Computed values

InPS3 (space group Immm) was studied in revPBE0, where its calculated band gap equals 3.16 eV.
In2Cu2Pd3 (space group C2/m) was studied in r²SCAN, where its calculated band gap equals 0.00 eV.
Within HSE06, Al4AgGdGe2 (space group R-3m) is found to have a calculated band gap of 0.00 eV.
CdPb4S3Se2 (space group I4/mmm) (+1.2% uniaxial strain along [001]) was studied in vdW-DF2, where its calculated band gap equals 0.30 eV.
Al3RhCd2 (space group R-3m) (at 10 GPa) was studied in BLYP, where its calculated band gap equals 0.00 eV.
C4F12O5Sb2 (space group C2/c) (at 4 GPa) was studied in HSE06+D3(BJ), where its calculated band gap equals 6.17 eV.
Ti6C3N2 (space group C2/m) (-2% biaxial strain in the (010) plane) was studied in HSE06, where its calculated band gap equals 0.00 eV.
CoFePd2 (space group Imm2) (on the lattice of Mn2FeCo) was studied in PBEsol+DMFT, where its calculated band gap equals 0.00 eV.
Within TM, In2Se (space group Fmm2) (at 6 GPa) is found to have a calculated band gap of 0.00 eV.
RhCdF6 (space group R-3) was studied in MS0, where its calculated band gap equals 0.82 eV.
WTa2S2Se4 (space group P3m1) was studied in HSE06+D3(BJ), where its calculated band gap equals 0.00 eV.
Pb2Ru2LaSr (space group P4mm) (on the lattice of SrLaRu2Ge2) was studied in HSE06, where its calculated band gap equals 0.00 eV.
Within HSE06, AlLaC (space group Cmcm) is found to have a calculated band gap of 0.00 eV.
Within TM, MnMg6As2 (space group P-62m) (-0.75% uniaxial strain along [0001]) is found to have a calculated band gap of 0.00 eV.
Within HSE06, Sc4Mn2Fe2Si3Ge (space group Pm) (+3% biaxial strain in the (010) plane) is found to have a calculated band gap of 0.00 eV.
Within LDA, Y2S2Te (space group P-3m1) is found to have a calculated band gap of 1.40 eV.
Al5PAs3Sb (space group Imm2) (on the lattice of Ga5PAs3Sb) was studied in optB86b-vdW, where its calculated band gap equals 1.09 eV.
La3GeN2 (space group I4/mmm) was studied in M06-SX, where its calculated band gap equals 0.00 eV.
Within HSE06, NiCuAl2 (space group P4/mmm) is found to have a calculated band gap of 0.00 eV.
Pb2Hf2ZrO8 (space group C2/m) (at 15 GPa) was studied in HSE06, where its calculated band gap equals 4.27 eV.
Within HSE06, AgInSe2 (space group Pmn21) is found to have a calculated band gap of 0.00 eV. Measurements on AgInSe2 (chalcopyrite, I-42d) find a band gap of 1.22 eV (13 K, optical absorption).
KClF6 (space group R-3m) (+1.6% biaxial strain in the (11-20) plane, other dimensions held) was studied in DSH, where its calculated band gap equals 7.13 eV.
Sn4CoNi (space group I422) was studied in HSE06, where its calculated band gap equals 0.00 eV.
Within TPSS, Sn4Pt2Mg3 (space group C2/m) is found to have a calculated band gap of 0.00 eV.